Calculations on CsLiZn12Al2 (Amm2) with r2SCAN+rVV10 yield a volume of 17.8 A^3/atom.

Calculations on CsZr6GaSi9Te2 (P-4m2) with r2SCAN+rVV10 yield a volume of 19.7 A^3/atom.

With HSE, we obtain for KBaSrLaTi4O12 (Pmm2) a volume of 12.1 A^3/atom.

With HSE, we obtain for La3ThW6O24 (P1) (NSP calculation) a volume of 15.1 A^3/atom.

Calculations on Tb2Co2I (P6_3/mmc) with r²SCAN yield a volume of 23.4 A^3/atom.

Calculations on La2Ti3O9 (Cm) with r²SCAN yield a volume of 12.5 A^3/atom.

Calculations on AgGaSi3H2Cl3 (P-1) with r²SCAN yield a volume of 21.0 A^3/atom.

Calculations on Na3Ga2(PO4)2F3 (Cmcm) with r²SCAN yield a volume of 11.7 A^3/atom.

With r²SCAN, we obtain for PtCu (P4/mmm) a volume of 13.5 A^3/atom.

With r2SCAN+D4, we obtain for Ra5Hg3Sb (Cmcm) a volume of 42.5 A^3/atom.

With r2SCAN+U+rVV10, we obtain for LiCuO2 (P2_1/c) a volume of 8.8 A^3/atom.

With r²SCAN, we obtain for Ni3In3Ga4 (Im-3m) a volume of 16.6 A^3/atom.

With r²SCAN, we obtain for CsCu5AuP2 (P3m1) a volume of 17.5 A^3/atom.

With r2SCAN+rVV10, we obtain for Mg3WN4 (P-43m) a volume of 12.8 A^3/atom.

Calculations on Be3N2 (beryllium nitride) (Pn-3m) (NSP calculation) with r²SCAN yield a volume of 6.7 A^3/atom. Measurements on Be3N2 (Ia-3) find a volume of 6.75 Å³/atom (diffraction).

With r²SCAN, we obtain for Zn3Ga4Ge6N14 (P3) a volume of 11.7 A^3/atom.

Calculations on Lu2Mg3O6 (R3m) with r²SCAN yield a volume of 13.2 A^3/atom.

With r2SCAN+rVV10, we obtain for BaSnAs2 (I4/mcm) a volume of 28.1 A^3/atom.

With r²SCAN, we obtain for K2Mo9N12 (P-31m) a volume of 11.6 A^3/atom.

Calculations on SrCu2GeS4 (P3_121) with r²SCAN yield a volume of 20.7 A^3/atom. In experiments on SrCu2GeS4 (P32), the volume is 20.81 Å³/atom (diffraction).

Calculations on Mo7Tc2Pb (Cmcm) with r2SCAN+rVV10 yield a volume of 16.6 A^3/atom.

Calculations on orthorhombic silicon disulfide with r²SCAN yield a volume of 26.6 A^3/atom. Experimentally, it has a volume of 24.96 Å³/atom (diffraction).

With r²SCAN, we obtain for 4H-silicon carbide a volume of 10.3 A^3/atom. Measurements on SiC (24-layer polytype, R3m) find a volume of 10.37 Å³/atom (diffraction).

With r²SCAN, we obtain for MgVO3 (P-1) a volume of 10.0 A^3/atom. In the lab, MgVO3 (Cmmm) shows a volume of 13.88 Å³/atom (diffraction).